First-principles data

r2SCAN run on CeGa [Cmcm] (remark: doubtful: the cell isn't fully relaxed) finished: cell volume per atom = 26.2 Å^3/atom
WC run on Pt2MnSc [P4/mmm], biaxially strained by -1.2% in the (001) plane finished: cell volume per atom = 15.3 Å^3/atom
HSE06+D3(BJ) run on C4N5Se3 [P-1], P = 4.5 GPa finished: cell volume per atom = 12.3 Å^3/atom
r2SCAN run on TaSr2NO3 [Immm] finished: cell volume per atom = 14.8 Å^3/atom
PET-OMat-S (machine-learned potential) run on Ni2PtCo3 [I41/amd], biaxially strained by -1.2% in the (001) plane finished: cell volume per atom = 11.6 Å^3/atom
PBEsol run on Zr3GeAs [Cmcm] finished: cell volume per atom = 20.5 Å^3/atom
rVV10 run on C3H5AuClN [P21/m] finished: cell volume per atom = 12.1 Å^3/atom
rev-vdW-DF2 run on Sn2CdO2I2 [C2/m] finished: cell volume per atom = 25.1 Å^3/atom
rVV10 run on Pt3MoS8 [C2/m] (remark: not the ground state) finished: cell volume per atom = 19.5 Å^3/atom
PBEsol+D3(BJ) run on C6H12N2S4 [P-1] finished: cell volume per atom = 9.8 Å^3/atom
PET-MAD-S 1.6+D3(BJ) (machine-learned potential) run on Lu8O8H7F [R3m], P = 10 GPa finished: cell volume per atom = 10.9 Å^3/atom
r2SCAN run on HfGe2SiO8 [Pmmn] finished: cell volume per atom = 9.7 Å^3/atom
r2SCAN run on Au4VTa7 [I4mm] finished: cell volume per atom = 17.3 Å^3/atom
r2SCAN run on RhHf2 [I4/mmm] finished: cell volume per atom = 18.5 Å^3/atom
CHGNet 0.3.0 (machine-learned potential) run on Ir5Ni3 [I-4m2], -0.8% biaxial strain in the (001) plane finished: cell volume per atom = 13.1 Å^3/atom
HSE06 run on AgBC4N4 [P-43m], -0.8% strain applied along the [001] axis finished: cell volume per atom = 19.3 Å^3/atom
CHGNet 0.3.0 (machine-learned potential) run on FeBa3Sb2O6 [P-3m1] finished: cell volume per atom = 19.0 Å^3/atom
r2SCAN run on MnK2S2 [Ibam], +0.75% strain applied along the [100] axis finished: cell volume per atom = 27.3 Å^3/atom [experiment: unstrained MnK2S2 (Ibam): volume 27.06 Å³/atom (diffraction)]
r2SCAN run on Cs5CuAs2 [R-3m] finished: cell volume per atom = 39.3 Å^3/atom
r2SCAN+D3(BJ) run on C10H12O8 [P-1], P = 1.5 GPa finished: cell volume per atom = 8.6 Å^3/atom [experiment: C10H12O8 (P-1) at ambient pressure: volume 9.93 Å³/atom (295 K, diffraction)]
HSE06 run on CaRb2Se2O8 [R-3m], biaxially strained by -1.5% in the (0001) plane finished: cell volume per atom = 15.7 Å^3/atom
rev-vdW-DF2 run on Ga2SeS [P2/m] finished: cell volume per atom = 23.5 Å^3/atom
Vashishta (force field) run on WZ InP, biaxially strained by -1.6% in the (10-10) plane finished: cell volume per atom = 25.4 Å^3/atom [experiment: unstrained InP (F-43m): volume 25.41 Å³/atom (diffraction)]
PBEsol run on Pd4Ru3Fe8Mn [P4mm] (remark: doubtful) finished: cell volume per atom = 12.3 Å^3/atom
r2SCAN run on Zn4AuEr [F-43m] finished: cell volume per atom = 16.8 Å^3/atom
PET-OMat-S (machine-learned potential) run on Pt3Nb [Pm-3m] finished: cell volume per atom = 16.0 Å^3/atom [experiment: Pt3Nb (P21/m): volume 15.35 Å³/atom (diffraction)]
r2SCAN+D3(BJ) run on C6H5BrN2 [P-1] finished: cell volume per atom = 12.1 Å^3/atom
OFR2 run on MnFe11Ir4 [Pm-3m], -0.8% biaxial strain in the (001) plane finished: cell volume per atom = 12.3 Å^3/atom
LDA run on AlAgPtMo [F-43m] finished: cell volume per atom = 15.0 Å^3/atom
r2SCAN run on inverse perovskite SnCa3O, biaxially strained by +1.5% in the (110) plane finished: cell volume per atom = 23.0 Å^3/atom [experiment: unstrained SnCa3O (Pm-3m): volume 22.59 Å³/atom (diffraction)]
r2SCAN run on Hf4Si2GeZn [P-6m2] finished: cell volume per atom = 19.7 Å^3/atom
r2SCAN run on L12 PdCu3 [Pm-3m], -2% uniaxial strain along [001] finished: cell volume per atom = 12.4 Å^3/atom [experiment: unstrained PdCu3 (Pm-3m): volume 12.56 Å³/atom (diffraction)]